DFT results

Crystal  Space group  System  Theory  Remark  Result  experiment
CuHfSn  P6̄m2  -  r2SCAN  -  phonon-limited basal-plane resistivity at 300 K 87.78 μΩ cm; c-axis ρ_e-ph at 300 K 77.98 μΩ cm; λ_e-ph 0.352; mean free path l_e of conduction electrons at 300 K 4.731 nm  -
Cs₃Cu₂P₂Rb  Pm  ε_biax = -3.6% in the (100) plane  mBEEF  -  theoretical band-gap energy 1.28 eV  -
BaO₆SSe  R3  -  optB86b-vdW  -  electron band mass 1.65 m₀  -
CdCuOS  P4/nmm  +1.5% biaxial (100) strain at constant perpendicular cell length  r2SCAN  -  average nearest-neighbor distance 2.309 angstrom; shortest Cu nearest-neighbour distance 1.934 angstrom; longest Cu–neighbour distance in the first coordination sphere 1.952 angstrom  -
AlCu₈  I4/mmm  -  EAM (force field)  -  incompressibility 98 GPa  -
PbSSe₄Zn₄  R3m  -  vdW-DF3-opt1  -  hole effective mass (harmonic mean over directions) 0.396 m₀  -
VCu3  Pm-3m  -  HISS  -  incompressibility 102 GPa  -
B₄N₃P  Cm  -  vdW-DF-C09  -  theoretical smallest direct gap 1.000 eV  -
YTiO  P4/nmm  on the lattice of ScTiO  PBEsol+DMFT  -  largest local d moment surviving at long times in the paramagnet 0.292 μ_B; largest instantaneous d-shell moment m_inst 1.656 μ_B; ratio of the quasiparticle effective mass to the band mass 1.257  -
HfLa₂N₂O₄Zr  C2  -  PBEsol  -  electron band mass 0.65 m₀  -
Ag₂BaF₈Ti  P2/m  ε_biax = +1.5% in the (100) plane  r2SCAN  -  theoretical band-gap energy 2.35 eV  -
B₂BaIrRh  I4̄m2  -  PBEsol  -  minimum optical phonon frequency ω_min at the Γ point (imaginary modes negative) 77.89 cm-1; phonon-limited basal-plane resistivity at 300 K 24.51 μΩ cm; c-axis ρ_e-ph at 300 K 40.95 μΩ cm; λ_e-ph 0.265; mean free path l_e of conduction electrons at 300 K 11.69 nm  -
NbCoSi  F-43m  +4.5% uniaxial strain along [111]  r2SCAN  -  strain energy 24.51 meV per atom; applied uniaxial stress (σ > 0 for tension) 11.84 GPa  -
φ-AgIn₂  I4/mcm  at 2 GPa  LDA  -  theoretical band-gap energy 0.00 eV  AgIn2 (C16, I4/mcm) at ambient pressure: band gap 0 eV (a metal, no gap)
rhombohedral perovskite AlBiO₃  -  ε_biax = +2.4% in the (112̄0) plane  optB88-vdW  -  strain energy 10.17 meV per atom; half-trace of the in-plane stress tensor (compression negative) 5.603 GPa  -
rock-salt CaTe  -  at 1.5 GPa  TASK  -  theoretical band-gap energy 2.66 eV  CaTe (Fm-3m) at ambient pressure: optical gap 4.1 eV
InZnGaAl2  I4mm  -  PET-OMAD-S (machine-learned potential)  -  C44 18.31 GPa; Poisson's ratio (Voigt–Reuss–Hill average) 0.359; longitudinal sound velocity v_l (polycrystalline) 4.015 km/s; polycrystalline shear wave velocity 1.884 km/s; Θ_D (elastic) 236.8 K  -
GeSi₃  Cc  -  MS2  -  average volume per atom 18.7 Å³/atom  -
L21 AlHfPd₂  -  -  LDA (VWN)  -  average DOS within approximately ±0.4 eV of the Fermi level 0.552 states/eV per atom  -
Ga₂Mg₂S₅  P3̄m1  -  DD-r2SCANH  -  theoretical smallest direct gap 3.132 eV  -
CrF₆Fe  R3̄  -  r2SCAN  not the ground state  theoretical band-gap energy 1.27 eV  -
B₃N₂P  C222  -  PBEsol  -  electron band mass 0.35 m₀  -
Co₃S₄V  P4̄3m  keeping the VCo₃Se₄ lattice  PET-OMat-S (machine-learned potential)  -  minimum optical phonon frequency ω_min at the Γ point (imaginary modes negative) 98.66 cm-1  -
Be₂S₅SeZn₄  P3m1  -  PBEsol  without LO-TO splitting  ω_max(Γ) 614 cm-1  -